Computed values

GGA-PBEsol gives CdLaLiP₂ (Pmmm) (under an applied pressure of 10 GPa) a near-Fermi-level density of states (DOS, window half-width ≈ 0.2 eV) of 0.206 states/eV per atom. TPSS predicts that VZrSiGe (Pmm2) has a near-Fermi-level density of states (DOS, window half-width ≈ 0.2 eV) of 0.824 states/eV per atom and a Fermi velocity averaged over the Fermi surface of 3.152 10⁵ m/s. LDA (VWN) predicts that Ga₂Se₂Te (R3m) has a near-Fermi-level density of states (DOS, window half-width ≈ 0.2 eV) of 0.303 states/eV per atom. GGA-PBEsol gives CuGaInO₄ (R3m) (+1.5% uniaxial strain parallel to [112̄0]) a near-Fermi-level density of states (DOS, window half-width ≈ 0.2 eV) of 0.299 states/eV per atom, a degree of spin polarisation around E_F of -85.42 % and a largest on-site spin moment of 0.593 μB. BLYP gives A15 SnV₃ (Pm3̄n) ((001) in-plane biaxial strain of +1%) a near-Fermi-level density of states (DOS, window half-width ≈ 0.2 eV) of 1.475 states/eV per atom. r²SCAN gives Pb2TiNbO6 (P4/mmm) a near-Fermi-level density of states (DOS, window half-width ≈ 0.2 eV) of 0.233 states/eV per atom. GGA-PBE gives RuNiGeSi (P21/m) a near-Fermi-level density of states (DOS, window half-width ≈ 0.2 eV) of 0.345 states/eV per atom. LDA predicts that TiRu (Pm3̄m) (same cell size and shape as RuAl) has a near-Fermi-level density of states (DOS, window half-width ≈ 0.2 eV) of 0.261 states/eV per atom and a Fermi velocity averaged over the Fermi surface of 7.998 10⁵ m/s. GGA-PBE predicts that VYO₃ (Imma) (-1% uniaxial strain parallel to [010]) has a near-Fermi-level density of states (DOS, window half-width ≈ 0.2 eV) of 0.538 states/eV per atom, a degree of spin polarisation around E_F of 99.94 % and a largest on-site spin moment of 1.762 μB. In experiments on unstrained VYO3 (low-temperature perovskite phase (below 75 K), Pnma), the ordered moment is 1.72 μB (single crystal, for V, neutron diffraction magnetic refinement). GGA-PBE gives Ni₃PdSi₄ (Pm) ((001) in-plane biaxial strain of +3%) a near-Fermi-level density of states (DOS, window half-width ≈ 0.2 eV) of 0.261 states/eV per atom. PW91+SOC gives Mo (molybdenum) (under an applied pressure of 1.5 GPa) a near-Fermi-level density of states (DOS, window half-width ≈ 0.2 eV) of 0.623 states/eV per atom and a Fermi velocity averaged over the Fermi surface of 7.904 10⁵ m/s. GGA-PBE predicts that Ag2TiMoO6 (P4/mmm) (remark: doubtful) has a near-Fermi-level density of states (DOS, window half-width ≈ 0.2 eV) of 0.148 states/eV per atom. revPBE gives TaNbC2 (P-6m2) (+1.6% biaxial strain in the (0001) plane, other dimensions held) a near-Fermi-level density of states (DOS, window half-width ≈ 0.2 eV) of 0.453 states/eV per atom, a Fermi velocity averaged over the Fermi surface of 6.031 10⁵ m/s, an E_strained − E_unstrained of 11.32 meV atom⁻¹ and an average in-plane stress (σ_xx + σ_yy)/2 (tensile > 0) of 8.305 GPa. r²SCAN gives PtFeLaSi₂ (I4̄m2) a near-Fermi-level density of states (DOS, window half-width ≈ 0.2 eV) of 0.418 states/eV per atom. PW91 gives α-Sn (Fd-3m) (-1.6% uniaxial strain along [001]) a near-Fermi-level density of states (DOS, window half-width ≈ 0.2 eV) of 0.063 states/eV per atom. r2SCAN+rVV10 predicts that NiPdSi (Amm2) has a near-Fermi-level density of states (DOS, window half-width ≈ 0.2 eV) of 0.239 states/eV per atom. GGA-PBE predicts that Cd₂Au₃ (C2/m) (-0.5% uniaxial strain parallel to [010]) has a near-Fermi-level density of states (DOS, window half-width ≈ 0.2 eV) of 0.259 states/eV per atom. GGA-PBEsol predicts that ZrTiC₂ (P4/mmm) has a near-Fermi-level density of states (DOS, window half-width ≈ 0.2 eV) of 0.157 states/eV per atom and a Fermi velocity averaged over the Fermi surface of 4.976 10⁵ m/s. vdW-DF-cx predicts that CuAuGe₂ (P3̄m1) ((101̄0) in-plane biaxial strain of -1%) has a near-Fermi-level density of states (DOS, window half-width ≈ 0.2 eV) of 0.343 states/eV per atom and a Fermi velocity averaged over the Fermi surface of 10.14 10⁵ m/s. WC gives cubic Laves phase NaAu₂ a near-Fermi-level density of states (DOS, window half-width ≈ 0.2 eV) of 0.234 states/eV per atom. GGA-PBE predicts that Hg2PF (R3m) (at 4.5 GPa) has a near-Fermi-level density of states (DOS, window half-width ≈ 0.2 eV) of 0.174 states/eV per atom. GGA-PBEsol predicts that B2 ruthenium monosilicide (remark: doubtful) has a near-Fermi-level density of states (DOS, window half-width ≈ 0.2 eV) of 0.138 states/eV per atom. GGA-PBE gives Ni2CuSn (Amm2) a near-Fermi-level density of states (DOS, window half-width ≈ 0.2 eV) of 0.631 states/eV per atom. rSCAN predicts that Ni₂PtCo₂Fe₅ (P4mm) has a near-Fermi-level density of states (DOS, window half-width ≈ 0.2 eV) of 0.701 states/eV per atom, a degree of spin polarisation around E_F of -61.20 % and a largest on-site spin moment of 3.158 μB. GGA-PBE predicts that Fe2Co3Pt3 (P-4m2) has a near-Fermi-level density of states (DOS, window half-width ≈ 0.2 eV) of 0.821 states/eV per atom, a degree of spin polarisation around E_F of -47.03 % and a largest on-site spin moment of 2.945 μB. optB88-vdW gives Mo₃WTaP₅ (P3m1) ((101̄0) in-plane biaxial strain of -1.6%) a near-Fermi-level density of states (DOS, window half-width ≈ 0.2 eV) of 0.397 states/eV per atom. GGA-PBEsol predicts that Ni₆As₂P (P6̄) (+2.25% biaxial strain parallel to (0001), zero out-of-plane strain) has a near-Fermi-level density of states (DOS, window half-width ≈ 0.2 eV) of 0.696 states/eV per atom, an E_strained − E_unstrained of 13.92 meV atom⁻¹ and an average in-plane stress (σ_xx + σ_yy)/2 (tensile > 0) of 8.188 GPa. GGA-PBE gives In₂AsSb (C222) a near-Fermi-level density of states (DOS, window half-width ≈ 0.2 eV) of 0.416 states/eV per atom and a Fermi velocity averaged over the Fermi surface of 9.609 10⁵ m/s. GGA-PBEsol gives WSiC₂ (P3m1) ([112̄0] axis strained by +1%, remaining dimensions unchanged) a near-Fermi-level density of states (DOS, window half-width ≈ 0.2 eV) of 0.349 states/eV per atom. GGA-PBE predicts that LaB₆ (lanthanum hexaboride) (Pm3̄m) has a near-Fermi-level density of states (DOS, window half-width ≈ 0.2 eV) of 0.136 states/eV per atom, a Hill-averaged shear modulus G_H of 131.9 GPa, a VRH Young's modulus of 316.2 GPa, an elastic stiffness constant C11 of 475.3 GPa, an elastic stiffness constant C12 of 24.20 GPa and an elastic stiffness constant C44 of 90.71 GPa. In the lab, it shows a Young's modulus of 478.56 GPa (293 K), a C11 of 453 GPa, a C12 of 18.2 GPa (single crystal, 300 K, sound velocity) and a C44 of 84 GPa (single crystal, 200 K, ultrasonic). r²SCAN gives CaCu5-type Cu₅Sr a near-Fermi-level density of states (DOS, window half-width ≈ 0.2 eV) of 0.461 states/eV per atom. GGA-PBE gives B1 iron monoxide a near-Fermi-level density of states (DOS, window half-width ≈ 0.2 eV) of 0.660 states/eV per atom, a Fermi velocity averaged over the Fermi surface of 3.111 10⁵ m/s, a degree of spin polarisation around E_F of -99.51 % and a largest on-site spin moment of 3.462 μB. Experimentally, it has an ordered moment of 4.03 μB (for Fe, for the composition Fe₀.₉₉O, at 8 K, by neutron diffraction, on a powder).